AgCu3O2 (space group Cmce), -2% uniaxial strain along [100]; DFT-PBEsol; lattice constant a: 5.616 Å; lattice constant c: 8.524 Å; density: 6.634 g/cm³; mean distance to the nearest neighbour: 1.875 Å; shortest distance from Cu to its first shell of neighbours: 1.818 Å; longest distance from Cu to its first shell of neighbours: 1.818 Å
C4Si3Sn (space group P-43m, no. 215), (111) plane strained biaxially by +1%, remaining dimensions unchanged; PBE0@PBE; theoretical smallest direct gap: 3.086 eV
Si2N2O (space group Cmc21), +1% uniaxial strain along [100]; PET-OMat-S (machine-learned potential); volume: 12.2 Å³ per atom; vs lab value: unstrained Si2N2O (Cmc21): volume = 11.82 Å³/atom (diffraction)
brookite TiO2 (space group Pbca), -1.5% biaxial strain in the (100) plane; hybrid DFT (HSE06); theoretical band gap: 3.76 eV; vs lab value: unstrained TiO2 (brookite, Pbca): band gap = 3.2 eV (direct)
GeO4Ti (space group Cmmm, no. 65), constrained to the SnGeO4 lattice; DFT-PBE; bulk modulus: 125 GPa
AuTlTe2 (space group I-4m2); DFT-PBEsol; density of states within about 0.2 eV of the Fermi level: 0.495 states/eV per atom; mean Fermi velocity: 6.499 10⁵ m/s
Cl3Zr (space group P63/mcm, no. 193), [1-100] axis strained uniaxially by +0.75%; PBE+D3(BJ); volume: 26.2 Å³ per atom; vs lab value: unstrained Cl3Zr (C2/m): volume = 40.84 Å³/atom (diffraction)
C15 CaPd2 (space group Fd-3m, no. 227); DFT-PBEsol; density of states within about 0.2 eV of the Fermi level: 0.573 states/eV per atom
Fe3O4 (space group Fd-3m, no. 227); DFT-PBEsol (remark: not the ground state); magnetic moment: 0.86 μB per atom; vs lab value: saturation moment per atom = 0.586 μB (inverse spinel, low temperature)
Ge2ZrSiO6 (space group Pmm2); DFT-PBEsol; theoretical smallest direct gap: 2.226 eV
Al7As5P2 (space group R3m, no. 160); DFT (r2SCAN); volume: 22.2 Å³ per atom
LuGa3 (space group Pm-3m), +4.5% uniaxial strain along [111]; DFT-PBE (remark: without LO-TO splitting); highest zone-center phonon: 176 cm⁻¹
Cd2CsKN4Y2 (space group I-42m, no. 121), +0.8% (001) biaxial strain; r2SCAN+rVV10; electron effective mass: 0.25 electron masses
LiO6SbZn3 (space group R-3c, no. 167); MACE-MPA-0 (machine-learned potential); formation energy: -1.54 eV per atom
Cd3Se4Zn (space group Pm, no. 6), [100] axis strained uniaxially by +2.4%; DFT-PBEsol; volume: 26.9 Å³ per atom
Mg2S3Se2Zn3 (space group R3m, no. 160); revTPSS (remark: doubtful: it includes the strain energy of another functional's geometry); formation energy: -0.95 eV per atom
Cs2Se3Si (space group C2/m, no. 12); DFT-PBEsol; electron effective mass: 1.20 electron masses
AlGa3In2P6 (space group Cm, no. 8); GFN1-xTB (tight binding); volume: 23.2 Å³ per atom
MoSSe, sheet, -1% biaxial strain in its plane; DFT-PBEsol; energy relative to the unstrained cell: 3.238 meV/atom; mean in-plane stress, positive in tension: -1.656 N/m
InAl7N8 (space group P4/mmm), +2% biaxial strain in the (001) plane; HSE06@PBE; theoretical smallest direct gap: 4.464 eV
CdCl6Ti, 2D form; DFT-PBEsol; electron affinity: 5.74 eV
Al2O6PbZr (space group Imm2, no. 44); DFT-PBEsol; volume: 10.5 Å³ per atom
NiPdPt2Si4 (space group Pm, no. 6); WC; density of states within about 0.2 eV of the Fermi level: 0.297 states/eV per atom
α-quartz O2Si (space group P3221, no. 154), [0001] axis strained uniaxially by -3.6%; DFT-PBE; static dielectric constant: 4.6; vs lab value: unstrained O2Si (quartz, P3121): static permittivity = 4.5 (approximate)
Ti2CN (space group R-3m); optB86b-vdW; density of states within about 0.2 eV of the Fermi level: 0.328 states/eV per atom; mean Fermi velocity: 6.034 10⁵ m/s
Pb2Si3Ge5 (space group I-4m2); PET-MAD-S 1.6 (machine-learned potential); bulk modulus: 61 GPa
CdSn5S6 (space group Pm), +1.5% biaxial strain in the (010) plane; rVV10; hole mass (harmonic mean over directions): 0.467 m_e; energy relative to the unstrained cell: 1.909 meV/atom; mean in-plane stress, positive in tension: 0.777 GPa
Al3CoRu2 (space group Pmmm, no. 47); DFT-PBE (remark: doubtful); density of states within about 0.4 eV of the Fermi level: 0.657 states/eV per atom
Sr2PbO4 (space group Pbam); PET-OMat-S (machine-learned potential); volume: 16.2 Å³ per atom; vs lab value: volume = 15.47 Å³/atom (diffraction)
L10 NiFe (space group P4/mmm), -4.5% biaxial strain in the (001) plane; DFT-PBEsol; lattice constant a: 2.355 Å; lattice constant c: 3.688 Å; density: 9.295 g/cm³; mean distance to the nearest neighbour: 2.355 Å; shortest distance from Ni to its first shell of neighbours: 2.355 Å; longest distance from Ni to its first shell of neighbours: 2.485 Å; vs lab value: unstrained NiFe (tetrataenite, P4/mmm): a = 2.533, c = 3.582 Å (X-ray diffraction), density = 8.28 g/cm³
C8Rb (space group Fddd, no. 70), +2.4% axial strain along [010] at fixed cross-section; revPBE+D3(BJ) (remark: doubtful); density of states within about 0.4 eV of the Fermi level: 0.187 states/eV per atom
AgBrClNa (space group R3m, no. 160); DFT-PBE; static dielectric constant: 10.9